Computed values

* La₄Pd₂ThTe₈ (P2): r2SCAN+rVV10 net moment 0.00 μB/atom
* BaZnAl4Si2 (R-3m): DFT (r2SCAN) net moment 0.00 μB/atom
* Zr₃TaN₄ (Pm-3m): DFT (PBEsol) net moment 0.00 μB/atom
* ordered Mg₀.₃Zn₀.₇F₂ (Cmmm): DFT (r2SCAN) net moment 0.00 μB/atom
* Bi₁₂IrTa₂ReO₂₈ (P1): hybrid DFT (HSE06) net moment 0.00 μB/atom
* Sr3LuScO6 (C2): DFT (r2SCAN) net moment 0.00 μB/atom
* MgSe (P2/m): r2SCAN+rVV10 net moment 0.00 μB/atom
* AlBO₃ (P2₁/c): DFT (r2SCAN) net moment 0.00 μB/atom
* Sr₂FeHfO₆ (C2/m): r2SCAN+rVV10 net moment 0.00 μB/atom
* RuOsP₄ (P2/m): r2SCAN+rVV10 net moment 0.00 μB/atom
* Cs12LiAg5BiTa5Te24 (F222): DFT (r2SCAN) net moment 0.00 μB/atom
* ZnIn4As4Te (I-4): DFT (r2SCAN) net moment 0.00 μB/atom
* In₂ZrN₂ (P-3m1): DFT (r2SCAN) net moment 0.00 μB/atom
* SbS (I4₁/a): r2SCAN+rVV10 net moment 0.00 μB/atom
* BaAl2Si2O8 (P21/c): DFT (r2SCAN) net moment 0.00 μB/atom
* Zr₂NiPdSn₂ (P-4m2): DFT (r2SCAN) net moment 0.00 μB/atom
* Sr₇CuSn₈O₂₄ (P4mm): r2SCANh (remark: the magnetic order is undecided) net moment 0.03 μB/atom
* LaNi₂P₂ (I4/mmm): DFT (r2SCAN) net moment 0.00 μB/atom
* Ti₃W₂NiCu₃ (I4mm): DFT (r2SCAN) net moment 0.00 μB/atom
* Ca3Ho3MnBi2 (P-62m): DFT (r2SCAN) (remark: 4f moments left out) net moment 0.16 μB/atom
* O3-type NaFeO₂: r2SCAN+U+rVV10 net moment 0.00 μB/atom; vs experimental value: saturation moment per atom 1.25 μB (in a saturating field, pulsed-field magnetization to 25 T)
* TiTaPb (P4/nmm): DFT (r2SCAN) net moment 0.00 μB/atom
* Ca₄IrIn (F-43m): DFT (PBEsol) net moment 0.00 μB/atom
* Li2NiO2 (P-3m1): r2SCAN+U net moment 0.00 μB/atom
* Ru₂TaSb (I4/mmm): DFT (PBEsol) net moment 0.00 μB/atom
* KTiW₆Si₁₄N₂₈ (P-6): r2SCAN+rVV10 net moment 0.00 μB/atom
* Sc2Al2C3 (R-3m): r2SCANh net moment 0.00 μB/atom
* Th2GeAs (R-3m): DFT (r2SCAN) net moment 0.00 μB/atom
* Pt₃Te (R-3): r2SCAN+D4 net moment 0.00 μB/atom
* NiRuSb6 (Pn-3): DFT (r2SCAN) net moment 0.00 μB/atom
* Sc₃B₄Br (R-3m): DFT (r2SCAN) net moment 0.00 μB/atom
* HgCd₂TeSe₂ (Cc): r2SCAN+rVV10 net moment 0.00 μB/atom